Crystal, Space group, Case, Theory, Mean atomic volume [Å3/atom], measured
orthorhombic Cu2V2O7 (copper(II) pyrovanadate), Fdd2, -, r²SCAN, 12.8, volume = 12.67 Å³/atom (diffraction)
Heusler Ni2FeAl, -, -, PBEsol, 11.4, -
orthorhombic BaAg4TeSe2, Cmcm, -, r2SCAN+rVV10, 25.0, -
triclinic CHONS, P-1, -, r2SCAN+D4, 12.9, -
double perovskite Sr2ZnIrO6, P2_1/c, -, r²SCAN, 12.4, -
tetragonal HoAgSe2, P-42_1m, -, r²SCAN, 24.2, -
orthorhombic CoNi2Be4B3, Cmc2_1, -, PBE, 8.2, -
Fe2O2BrF, P21/m, -, r2SCAN+rVV10, 15.2, -
InAl2P3, Cmc21, -, r2SCANh, 22.0, -
orthorhombic KCuCoS2, Cccm, -, r²SCAN, 19.6, -
orthorhombic TiBN, Cmcm, -, PBE, 8.6, -
tetragonal BeGa2S4, I-42m, -, r²SCAN, 19.3, -
trigonal LiCaAlF6 (lithium calcium aluminum fluoride), P31c, -, HSE06, 12.3, LiCaAlF6 (P-31c): volume = 11.63 Å³/atom (diffraction)
hexagonal LaHSe, P-6m2, -, r2SCAN+rVV10, 19.8, -
trigonal HfSeS, P-3m1, -, r2SCAN+rVV10, 23.8, -
tetragonal Ba2PtO2, I4/m, no spin, HSE06, 20.9, -